{"compound": "tetragonal CaPd2Au4", "space_group": "I4/mmm, No. 139", "method": "r2SCAN meta-GGA", "magnetic moment [μB per atom]": 0.0}
{"compound": "hexagonal Mg5Rh2", "space_group": "P63/mmc, No. 194", "method": "r2SCAN meta-GGA", "magnetic moment [μB per atom]": 0.0}
{"compound": "tetragonal TbRh2Ge2", "space_group": "I4/mmm, No. 139", "observed": "saturation moment per atom 1.76 μB (in a saturating field, 1.5 K, extraction magnetometry)", "method": "r2SCAN meta-GGA", "remark": "4f moments left out", "magnetic moment [μB per atom]": 0.0}
{"compound": "FeIrO4", "space_group": "I41md", "method": "r2SCAN meta-GGA", "magnetic moment [μB per atom]": 0.0}
{"compound": "monoclinic CaPr2Te4", "space_group": "P2/m, No. 10", "method": "r2SCAN+rVV10", "remark": "4f moments left out", "magnetic moment [μB per atom]": 0.0}
{"compound": "orthorhombic AgMg2InS4", "space_group": "Cmmm, No. 65", "method": "r2SCAN+rVV10", "magnetic moment [μB per atom]": 0.0}
{"compound": "tetragonal lithium indium ditelluride", "space_group": "I-42d, No. 122", "method": "HSE06+D3", "magnetic moment [μB per atom]": 0.0}
{"compound": "trigonal Sc3C", "space_group": "P-3m1, No. 164", "method": "r2SCAN+rVV10", "remark": "the magnetic order is undecided", "magnetic moment [μB per atom]": 0.1}
{"compound": "triclinic Ag16Cd7VSi8O32", "space_group": "P1, No. 1", "method": "r2SCAN meta-GGA", "remark": "the magnetic order is undecided", "magnetic moment [μB per atom]": 0.0}
{"compound": "tetragonal ScTiN2", "space_group": "P4/mmm, No. 123", "method": "r2SCAN meta-GGA", "magnetic moment [μB per atom]": 0.0}
{"compound": "monoclinic Cs8Hg7CrH8F48", "space_group": "Cm, No. 8", "method": "r2SCAN meta-GGA", "remark": "the magnetic order is undecided", "magnetic moment [μB per atom]": 0.0}
{"compound": "TlAl31N32", "space_group": "P-43m", "method": "r2SCAN meta-GGA", "magnetic moment [μB per atom]": 0.0}